Simulation summary

formula; space group; method; result; observed
tetragonal TiTl₄O₄; I4̄; HSE06 hybrid DFT; calculated least direct gap 2.74 eV; -
monoclinic Be₃CdHg₂Te₆; C2; r2SCAN+rVV10; calculated least direct gap 1.67 eV; -
tetragonal Zr₈Sc₂O₁₉; P4̄m2; HSE06 hybrid DFT; calculated least direct gap 4.21 eV; -
orthorhombic BeSr₂Sb₂; Pnma; HSE06 hybrid DFT; "calculated least direct gap 0.45 eV; calculated band gap with spin-orbit coupling 0.23 eV"; -
GaAlO3; R3c; HSE06 hybrid DFT; "calculated least direct gap 5.97 eV; calculated band gap with spin-orbit coupling 5.87 eV"; GaAlO3 (alloy, R-3c): band gap = 6.45 eV (film, XPS energy-loss onset)
tetragonal Al₇Li₂O₂N₆F; I4̄m2; HSE06 hybrid DFT; calculated least direct gap 4.91 eV; -
monoclinic Na₂GeHTe₃O₁₂F; Cm; r2SCAN meta-GGA; calculated least direct gap 1.85 eV; -
AlTiNbO6; Cmmm; HSE06 hybrid DFT; calculated least direct gap 3.37 eV; -
tetragonal ordered Mg₀.₂₅Hg₀.₇₅Te; I4̄2m; HSE06 hybrid DFT; "calculated least direct gap 0.80 eV; calculated band gap with spin-orbit coupling 0.50 eV"; -
trigonal W₂Mg₂Li₂O₉; P3c1; HSE06 hybrid DFT; calculated least direct gap 5.08 eV; -
monoclinic Al₂Cu₂TeS₃; C2; HSE06 hybrid DFT; "calculated least direct gap 2.39 eV; calculated band gap with spin-orbit coupling 2.35 eV"; -
Rb4AsBr3; P21; HSE06 hybrid DFT; calculated least direct gap 1.48 eV; -
orthorhombic Mg₇Ba₆F₂₆; Immm; HSE06 hybrid DFT; calculated least direct gap 9.41 eV; -
reidite (ZrSiO₄); -; HSE06 hybrid DFT; calculated least direct gap 6.08 eV; -
orthorhombic GaCdON; Pca2₁; HSE06 hybrid DFT; "calculated least direct gap 1.67 eV; calculated band gap with spin-orbit coupling 1.66 eV; density 6.56 g/cm³; energy above competing phases 114 meV/atom"; -
tetragonal TlK₃Se₂; I4̄2d; HSE06 hybrid DFT; "calculated least direct gap 2.47 eV; density 3.52 g/cm³; energy above competing phases 34 meV/atom"; -
trigonal Sc₃Cs₃Te₂Se₄; P3̄m1; HSE06 hybrid DFT; "calculated least direct gap 1.63 eV; calculated band gap with spin-orbit coupling 0.59 eV"; -
rhombohedral PdZnF₆; R3̄; HSE06 hybrid DFT; "calculated least direct gap 3.92 eV; calculated band gap with spin-orbit coupling 3.92 eV"; -
orthorhombic Sn₂Ba₂AsP₃; Fmm2; r2SCANh; "calculated least direct gap 1.54 eV; density 5.23 g/cm³; energy above competing phases 68 meV/atom"; -
AlNbTe2Br5; C2/m; HSE06 hybrid DFT; "calculated least direct gap 1.37 eV; calculated band gap with spin-orbit coupling 1.33 eV"; -
orthorhombic ZnCaSiO₄; Pnma; HSE06 hybrid DFT; calculated least direct gap 5.14 eV; -
tetragonal GaLiCs₂As₂; P4̄m2; HSE06+D3; "calculated least direct gap 0.76 eV; calculated band gap with spin-orbit coupling 0.62 eV; density 5.23 g/cm³; energy above competing phases 41 meV/atom"; -
monoclinic In₃Au₂AgO₆; C2/m; HSE06 hybrid DFT; "calculated least direct gap 1.36 eV; calculated band gap with spin-orbit coupling 1.27 eV"; -
monoclinic SnHfCa₃O₇; Cc; HSE06 hybrid DFT; "calculated least direct gap 5.10 eV; calculated band gap with spin-orbit coupling 5.05 eV"; -
cubic Ag₂S; Pn3̄m; HSE06 hybrid DFT; "calculated least direct gap 2.73 eV; calculated band gap with spin-orbit coupling 2.62 eV"; "Ag2S (P21/c): band gap = 1.1 eV; Ag2S (α, P21/c): band gap = 0.9 eV (bulk, approximate value)"
rhombohedral InSc₃O₆; R3̄; HSE06 hybrid DFT; "calculated least direct gap 5.86 eV; density 4.69 g/cm³; energy above competing phases 58 meV/atom"; -
orthorhombic SnRb₂O₂; P2₁2₁2₁; HSE06 hybrid DFT; "calculated least direct gap 3.03 eV; calculated band gap with spin-orbit coupling 3.03 eV"; -
BiS2; C2/m; HSE06 hybrid DFT; calculated least direct gap 1.88 eV; -
cubic LiNa₂SbTe₃; P2₁3; HSE06 hybrid DFT; calculated least direct gap 2.05 eV; -
orthorhombic CuLi₃S₂; Ibam; HSE06 hybrid DFT; "calculated least direct gap 3.11 eV; density 2.56 g/cm³; energy above competing phases -4 meV/atom"; -
orthorhombic Al₂YLaO₆; Pmn2₁; HSE06 hybrid DFT; "calculated least direct gap 6.37 eV; calculated band gap with spin-orbit coupling 6.34 eV; density 5.95 g/cm³; energy above competing phases 28 meV/atom"; -
tetragonal SnLi₂Br₆; P4₂/mnm; HSE06 hybrid DFT; "calculated least direct gap 2.33 eV; calculated band gap with spin-orbit coupling 2.30 eV"; -